CaMn2O4 (space group P-1) by r²SCAN+U -> V/N 12.5 A^3/atom [observed: CaMn2O4 (Pbcm): volume = 10.91 Å³/atom (300 K, diffraction)]
ErAl3C3 (space group P63/mmc) by DFT-r2SCAN -> V/N 12.3 A^3/atom
CaYNi2Ge4 (space group No. 38) by DFT-r2SCAN -> V/N 17.9 A^3/atom
Ca4In3Si (space group Pmm2) by DFT-r2SCAN -> V/N 29.1 A^3/atom
CaNiCu (space group No. 8) by DFT-r2SCAN -> V/N 17.0 A^3/atom
CsNa2Gd2(BO3)(PO4)2 (space group Cmcm) by DFT-r2SCAN -> V/N 15.0 A^3/atom
La2CrNi3As4 (space group No. 115) by DFT-r2SCAN -> V/N 17.7 A^3/atom
Ho3AuO6 (space group No. 2) by DFT-r2SCAN -> V/N 13.3 A^3/atom
AgMgRuF6 (space group P-31c) by DFT-r2SCAN -> V/N 14.0 A^3/atom
Sc6GeTe3Se2 (space group No. 12) by DFT-r2SCAN -> V/N 23.0 A^3/atom
Fr2PuO4 (space group I4/mmm) by DFT-r2SCAN -> V/N 21.5 A^3/atom
Cs2TlBi (space group No. 11) by r²SCAN+rVV10 -> V/N 49.7 A^3/atom
Sr2Au4Zn2Ga (space group No. 139) by DFT-r2SCAN -> V/N 22.1 A^3/atom
CrIr2Pd (space group No. 166) by DFT-r2SCAN -> V/N 14.1 A^3/atom
MnTh2Se5 (space group No. 15) by r²SCAN+rVV10 -> V/N 24.8 A^3/atom
PdPt2Ag (space group No. 123) by DFT-r2SCAN -> V/N 15.6 A^3/atom
Mo2AlSi3 (space group No. 99) by DFT-r2SCAN -> V/N 13.8 A^3/atom
PbSbO2I (space group Cmcm) by DFT-r2SCAN -> V/N 22.2 A^3/atom
YAuTe2 (space group No. 113) by r²SCAN+rVV10 -> V/N 28.3 A^3/atom
TlSrCrF6 (space group No. 74) by r²SCAN+U -> V/N 16.4 A^3/atom
V7Fe (space group No. 139) by DFT-r2SCAN -> V/N 12.8 A^3/atom
Fr6Po2O (space group No. 164) by r²SCAN+rVV10 -> V/N 45.6 A^3/atom
Y3Au4Zn7 (space group No. 12) by DFT-r2SCAN -> V/N 18.4 A^3/atom
Cs2H4TeO6 (space group C2/c) by r²SCAN+rVV10 -> V/N 15.2 A^3/atom
Fr3MgH5 (space group No. 140) by r²SCAN+rVV10 -> V/N 24.9 A^3/atom
RhPoCl (space group No. 12) by r²SCAN+rVV10 -> V/N 24.2 A^3/atom
Y8NiSn2 (space group No. 12) by DFT-r2SCAN -> V/N 28.1 A^3/atom
Fr2CoSe2 (space group No. 72) by r²SCAN+rVV10 -> V/N 35.8 A^3/atom
HfRu2RhB (space group No. 123) by DFT-r2SCAN -> V/N 13.7 A^3/atom
BaSr2Ca2F10 (space group No. 139) by DFT-r2SCAN -> V/N 15.7 A^3/atom
AuI5 (space group No. 15) by r²SCAN+rVV10 -> V/N 38.9 A^3/atom
PbMnSn2Cl8 (space group P-1) by r²SCAN+U+rVV10 -> V/N 27.9 A^3/atom